Simulation summary

magnesium cadmium zinc oxide MgCd2Zn2O5 in R3m, No. 160, (10-10)-plane biaxial strain: -1%
functional: GGA-PBEsol
volume: 13.3 Å³ per atom

Al2Ga2PSbAs2 in Fmm2, No. 42
functional: HSE06 hybrid DFT
volume: 23.6 Å³ per atom

intermetallic Ca2Pt5AuAl4 in Cmmm, No. 65, +0.75% uniaxial strain parallel to [001]
functional: CHGNet 0.3.0 (machine-learned potential)
volume: 18.4 Å³ per atom

intermetallic La2AlCd in P4/mmm, No. 123
functional: r2SCAN+D4
volume: 28.6 Å³ per atom

RuSrTeO6 in P312, No. 149
functional: vdW-DF2
volume: 15.2 Å³ per atom

Ga3AlP2As2 in Pmm2, at 1 GPa
functional: r2SCAN+D3(BJ)
volume: 21.0 Å³ per atom

PbMg4SeTe4 in I4/mmm, at 4 GPa
functional: GGA-PBEsol
volume: 24.6 Å³ per atom

GaIn3P3As in Pmm2, No. 25
functional: PET-OMAD-S (machine-learned potential)
volume: 24.6 Å³ per atom

lead tin bromide Pb2SnBr6 in R-3m, No. 166, at 4 gigapascals
functional: rVV10
volume: 30.8 Å³ per atom

wurtzite ZnO
functional: PET-MAD-S 1.6+D3(BJ) (machine-learned potential)
volume: 11.7 Å³ per atom
measured: volume = 11.90 Å³/atom (298 K, diffraction)

Cs2SCl6 in Fm-3m, No. 225
functional: DFT-LDA
volume: 26.3 Å³ per atom

scandium indium selenide ScInSe2 in P63/mmc, No. 194, (0001)-plane biaxial strain: -2%
functional: r2SCAN+rVV10
volume: 24.2 Å³ per atom